At the PBEsol+D3 level, Ag₂HgSiS₃Se (Cm) shows a volume per atom of 21.6 Å³/atom. At the DFT (PBEsol) level, Sc₂YAlN₄ (scandium yttrium aluminum nitride) (P3m1) shows a volume per atom of 13.6 Å³/atom. According to r2SCAN meta-GGA, AlPd2Ga (Cmcm) has a volume per atom of 14.3 Å³/atom. According to PET-OMat-S+D3(BJ) (machine-learned potential), GaPSe₄ (P-42c) (at 1 GPa) has a volume per atom of 25.8 Å³/atom. At the r²SCAN+rVV10 level, CrMoIr8 (P4/m) shows a volume per atom of 14.1 Å³/atom. At the r2SCAN meta-GGA level, V6Pd2CuAu (Amm2) shows a volume per atom of 13.8 Å³/atom. According to mBEEF, HfRuIrIn (F-43m) has a volume per atom of 16.2 Å³/atom. According to DFT (PBEsol), NiWO4 (P2/c) (+1% biaxial strain in the (001) plane) (remark: not the ground state) has a volume per atom of 10.5 Å³/atom. As measured, unstrained NiWO4 (P2/c) has a volume of 10.65 Å³/atom (diffraction). According to DFT (PBEsol), the Ti-Nb-Co compound Ti₄NbCo₃ (P4/mmm) has a volume per atom of 13.8 Å³/atom. At the PET-MAD-S 1.6 (machine-learned potential) level, the Y-Pb compound YPb₂ (Cmcm) (-1.5% biaxial strain in the (100) plane) shows a volume per atom of 28.2 Å³/atom. Experiment gives unstrained YPb2 (Cmcm) a volume of 27.77 Å³/atom (diffraction). At the PET-OMat-S (machine-learned potential) level, BiSc₃In₂N₆ (bismuth scandium indium nitride) (P3m1) shows a volume per atom of 12.9 Å³/atom. According to DFT (PBEsol), MgSc2HfO6 (R-3) has a volume per atom of 12.0 Å³/atom. At the SCAN level, MgCdZnSe₃ (magnesium cadmium zinc selenide) (P3m1) shows a volume per atom of 25.6 Å³/atom. At the PBE0 level, InAl₃Sb₄ (indium aluminum antimonide) (P3m1) (+1% biaxial strain in the (11-20) plane) shows a volume per atom of 31.1 Å³/atom. According to r2SCAN meta-GGA, Rb₃AgI₂ (rubidium silver iodide) (Immm) has a volume per atom of 49.9 Å³/atom. According to BEEF-vdW, LaCo₂B₂ (lanthanum cobalt boride) (I4/mmm) (-3% biaxial strain in the (001) plane) has a volume per atom of 12.9 Å³/atom. According to TM, NaBaSF (P4/nmm) (+1.2% uniaxial strain along [001]) has a volume per atom of 22.2 Å³/atom. At the DFT-LDA level, Ti₂AlC (titanium aluminum carbide) (R-3m) shows a volume per atom of 13.4 Å³/atom. At the DFT (PBEsol) level, ScIn2N3 (P-3m1) shows a volume per atom of 12.0 Å³/atom. At the DFT (PBEsol) level, In2GaSb3 (P3m1) shows a volume per atom of 32.6 Å³/atom. According to r2SCAN meta-GGA, KBaBiI₆ (potassium barium bismuth iodide) (P312) has a volume per atom of 51.3 Å³/atom. According to r²SCAN+D3(BJ), BiSb₃S₄Se₂ (Cm) has a volume per atom of 26.1 Å³/atom. According to rigid-ion Morse (force field), wurtzite ZnO (P63mc) has a volume per atom of 11.6 Å³/atom. Experiment gives it a volume of 11.90 Å³/atom (293 K, diffraction). At the PET-OMat-S+D3(BJ) (machine-learned potential) level, cubic SrCl₂ shows a volume per atom of 28.1 Å³/atom. When it is measured, the volume is 28.30 Å³/atom (diffraction). At the HSE06 hybrid DFT level, CaHgO₂ (calcium mercury oxide) (P6₃/mmc) shows a volume per atom of 17.5 Å³/atom. At the r2SCAN meta-GGA level, CaMgS₂ (calcium magnesium sulfide) (P4/mmm) (+3.6% biaxial strain in the (001) plane) shows a volume per atom of 21.8 Å³/atom. According to SCAN, Sr2PdCuAs2 (P-6m2) has a volume per atom of 22.9 Å³/atom. According to mBEEF, WC-type HfS (P-6m2) has a volume per atom of 16.7 Å³/atom. According to PET-OMAD-S (machine-learned potential), La₂Ru₂GeSi (P4mm) (at 8 GPa) has a volume per atom of 19.3 Å³/atom. At the r2SCAN meta-GGA level, the Ti-Ru-Pt-Al compound TiRuPtAl (F-43m) shows a volume per atom of 14.4 Å³/atom. According to r2SCAN meta-GGA, CsRbZn₂Sb₂ (cesium rubidium zinc antimonide) (P-3m1) has a volume per atom of 35.1 Å³/atom. According to HSE06 hybrid DFT, Li2InGaSe4 (I-42m) has a volume per atom of 24.6 Å³/atom.